crystal	space group	system	measured	functional	remark	result
rhombohedral Co₃Ga₃Ge	R3̄m, No. 166	-	-	r2SCAN+rVV10	-	average DOS within approximately ±0.4 eV of the Fermi level 0.396 states/eV per atom; spin polarization near the Fermi level 11.92 %; largest local magnetic moment (spin contribution) 0.594 Bohr magnetons
LaAgInGa	F-43m	(110) surface, 5.0 Å film	-	r2SCAN+rVV10	-	EA 3.4 eV
L12 Pt₃Al	-	-	Pt3Al (P4/mbm): formation enthalpy = -280 kJ/mol, or -0.7255 eV/atom (quoted from the de Boer 1988 and Pretorius 1991 compilations)	r2SCAN+rVV10	-	formation energy per atom -0.7 eV per atom
tetragonal Zr₂PdH₂	I4/mmm, No. 139	(100) slab, 6.3 Å film	-	PET-MAD-S 1.6 (machine-learned potential)	-	surface energy 1.7 J/m²
tetragonal TiMnFe₂Ir₂Al₂	P4̄m2, No. 115	ruthenium substituting for iron (RuFe), 1 in 8	-	PBEsol	-	unit cell dimension a 4.163 Å; c 5.879 Å; average nearest-neighbor distance at the 14-coordinate dopant site 2.738 Å; relative change in volume per atom 0.845 %
hexagonal ordered Ge₀.₇₅Si₀.₂₅C	P6̄m2, No. 187	neutral germanium vacancy defect (VGe) (site 2 of 2), 32-atom cell	-	r2SCAN+D3(BJ)	-	computed electronic gap between occupied and empty levels 0.000 eV
RuCuAl₄	-	film with its surfaces parallel to the (100) planes, about 12 Å thick	-	PBEsol	doubtful	average DOS within approximately ±0.2 eV of the Fermi level 0.406 states/eV per atom
monoclinic Ca₂RuRhO₆	C2/m, No. 12	(110) slab, 11.9 Å film	-	BEEF-vdW	doubtful	average DOS within approximately ±0.2 eV of the Fermi level 0.530 states/eV per atom; spin polarization near the Fermi level -6.52 %; largest local magnetic moment (spin contribution) 0.855 Bohr magnetons
cubic perovskite SrFeO₃	-	-	ordered moment = 2.7 μB (perovskite, for Fe, 77 K, helical spin structure)	r²SCAN	-	largest local magnetic moment (spin contribution) 3.274 Bohr magnetons
hexagonal Co₃Si	P6₃/mmc, No. 194	rhodium substituting for cobalt (RhCo), 1 in 18	-	HSE06	-	average DOS within approximately ±0.4 eV of the Fermi level 0.483 states/eV per atom
tetragonal HfTi₂N₃	P4/nmm, No. 129	-	-	PBEsol	-	average DOS within approximately ±0.4 eV of the Fermi level 0.386 states/eV per atom
orthorhombic BeSiN2	Pna21	Co substituting for Be, 1 in 8	-	HISS	-	computed largest energy gap near the Fermi level 5.555 eV; computed electronic gap between occupied and empty levels 5.555 eV; net spin magnetisation per cell 3 Bohr magnetons; largest local magnetic moment (spin contribution) 2.491 Bohr magnetons
Sn8Ge3Si5	Pm	In substituting for Sn (site 7 of 8), 1 in 16	-	PBEsol	-	energy of substitution 0.1 eV
monoclinic ordered Cd₀.₅Hg₀.₅Te	P2₁/c, No. 14	2D sheet, 1 layer	-	HSE06+D3(BJ)	-	computed bandgap 2.0 eV
2H-WTe₂	-	gold substituting for tungsten (AuW), 1 in 8	-	LDA	doubtful	net spin magnetisation per cell 0.176 Bohr magnetons; largest local magnetic moment (spin contribution) 0.106 Bohr magnetons
YbPb₃	-	film with its surfaces parallel to the (111) planes, about 8 Å thick, with In for the outermost Pb	-	LDA	doubtful	average DOS within approximately ±0.2 eV of the Fermi level 0.609 states/eV per atom
monoclinic NiMo₃Al₂B₄	Cm, No. 8	-	-	r²SCAN	-	mean separation ⟨d⟩ between nickel and its 6 closest neighbors 2.276 Å; mean separation ⟨d⟩ between molybdenum and its 6 closest neighbors 2.303 Å
monoclinic MgSbSe₂Br	C2/m, No. 12	-	-	HSE06	-	computed bandgap 2.2 eV
tetragonal ordered CaSe₀.₅Te₀.₅	P4/mmm, No. 123	-	-	GLLB-SC	-	computed largest energy gap near the Fermi level 3.490 eV; computed electronic gap between occupied and empty levels 3.490 eV
B2 IrAl	-	platinum substituting for aluminum (PtAl), 1 in 16	-	optB88-vdW	-	average DOS within approximately ±0.4 eV of the Fermi level 0.270 states/eV per atom
monoclinic ordered Mg₀.₅Cd₀.₅S₀.₅Te₀.₂₅Se₀.₂₅	Pm, No. 6	-	-	r²SCAN	-	polycrystalline transverse sound velocity 1.980 km s⁻¹; ΘD (elastic) 220.5 K
tetragonal Sr₃Mg₂	P4/mmm, No. 123	(101) slab, 12.3 Å film	-	BLYP	doubtful	average DOS within approximately ±0.2 eV of the Fermi level 1.011 states/eV per atom
orthorhombic VMo	Pmmn, No. 59	-	-	PET-OMat-S (machine-learned potential)	-	bulk modulus 214 GPa
monoclinic Sc₆SnSe₅	C2/m, No. 12	tantalum substituting for scandium (TaSc) (site 1 of 2), 1 in 24	-	PBEsol	-	average DOS within approximately ±0.4 eV of the Fermi level 0.526 states/eV per atom
InNiSn	F-43m	Cu substituting for Ni, 1 in 8	-	r²SCAN	-	average DOS within approximately ±0.4 eV of the Fermi level 0.353 states/eV per atom
orthorhombic CaMg₂Rh	Pnma, No. 62	indium substituting for magnesium (InMg), 1 in 16	-	HSE03	-	average DOS within approximately ±0.4 eV of the Fermi level 0.427 states/eV per atom
tetragonal BaMnFeAs₂	I4̄m2, No. 119	(100) slab, 5.9 Å film	-	PBEsol+DMFT	-	largest paramagnetic-state d-shell local moment at long times 3.521 Bohr magnetons; maximum short-time (τ = 0) d-shell moment 3.669 Bohr magnetons
cubic LaRhSi	P2₁3, No. 198	gallium substituting for silicon (GaSi), 1 in 8	-	HSEsol	-	average DOS within approximately ±0.4 eV of the Fermi level 0.400 states/eV per atom
zinc-blende GaN	F4̄3m, No. 216	-	band gap = 3.3 eV (zincblende, 0 K, direct)	GAM	-	computed largest energy gap near the Fermi level 1.565 eV; computed electronic gap between occupied and empty levels 1.565 eV
trigonal BaMnP₂Se₈	P3̄, No. 147	-	-	PBEsol	without LO-TO splitting	maximum zone-center phonon frequency (no LO-TO splitting) 434 cm⁻¹
tetragonal ZrPt₅Zn₄	P4/mmm, No. 123	neutral zinc vacancy defect (VZn) (site 1 of 2), 40-atom cell, from the pure elements	-	r²SCAN	-	energy of formation 1.6 eV
Au3Ag	Cmmm	-	-	HSE06	-	average DOS within approximately ±0.4 eV of the Fermi level 0.228 states/eV per atom